Simulation summary

LAK run on GeSb2Te4 [R3m], sheet, 2 layers (remark: doubtful) finished: ionization energy = 4.04 eV
MACE-MPA-0 (machine-learned potential) run on Si2GeSn [P3m1], neutral Sn vacancy, 36-atom cell, from the pure elements finished: formation enthalpy = 1.98 eV
DFT-PBE run on luzonite-type In3GaAs4 [P-43m], neutral Ga on the As site, 32-atom cell (remark: doubtful: the moment doesn't fit the electron count, so bands are partly filled on this k-mesh) finished: net spin magnetic moment per cell = 0.889 μB, maximum spin magnetic moment on a single atom = 0.202 μB
DFT-r2SCAN run on CoPdGe [P4/nmm] finished: magnetization M = 0.28 μB per atom
DFT-PBEsol run on Si4Sn3Ge [P-43m] finished: calculated Vickers hardness (empirical relation) = 6.150 GPa, longitudinal sound velocity v_l (polycrystalline) = 5.204 km/s, v_t (polycrystal) = 3.038 km/s, Debye characteristic temperature from elastic data = 341.0 K
DFT-r2SCAN run on Te11Se(0 0 1) slab [C2], 17.7 Å film finished: work function = 4.84 eV
DFT-PBE run on zinc-blende GaP [F-43m], (110) surface, 9.7 Å film finished: ionization energy = 5.33 eV [experiment: ionisation energy = 5.98 eV (single crystal, (110) face, 1x1 surface)]
optB88-vdW run on CoPt, (11-20) film, about 8 Å thick ({110} on the underlying cubic axes), with Fe for the outermost Co finished: calculated E_gap = 0.00 eV
r²SCAN+D4 run on KBiS2 [R-3m], neutral Bi vacancy, 28-atom cell finished: net spin magnetic moment per cell = 2.999 μB, maximum spin magnetic moment on a single atom = 0.162 μB
DFT-PBEsol run on Ge2Sn3Si3 [R3m] finished: DOS near E_F (about ±0.4 eV) = 0.081 states/eV per atom, G_Hill = 36.98 GPa, Hill-averaged Young's modulus = 92.53 GPa, stiffness matrix element C11 = 113.6 GPa, stiffness matrix element C12 = 40.55 GPa, stiffness matrix element C13 = 30.14 GPa
DFT-PBE run on Cu3HgC [R-3m] finished: DOS near E_F (about ±0.4 eV) = 0.313 states/eV per atom
HSE06@PBE run on AgHF2 [R-3m], F-site Cl, 1 in 16 finished: calculated largest gap near E_F = 3.482 eV, calculated highest occupied to lowest unoccupied eigenvalue gap = 3.482 eV
DFT-PBE run on MoRu3(0001) slab [P63/mmc], 8.6 Å film finished: surface energy per unit area = 2.40 J m⁻²
DFT-PBE run on VMoN2(11-20) slab [P63/mmc], 6.9 Å film finished: DOS near E_F (about ±0.2 eV) = 0.594 states/eV per atom
PET-MAD-S 1.6+D3(BJ) (machine-learned potential) run on In5Ga2N7 [R3m] finished: G_Hill = 60.99 GPa, Hill-averaged Young's modulus = 161.2 GPa, stiffness matrix element C11 = 248.2 GPa, stiffness matrix element C12 = 104.5 GPa, stiffness matrix element C13 = 88.57 GPa, stiffness matrix element C33 = 300.2 GPa
PBE+D3 run on 1T-SnSSe finished: calculated E_gap = 0.75 eV [experiment: SnSSe (alloy, P-3m1): band gap = 1.59 eV (nanostructure, diffuse reflectance)]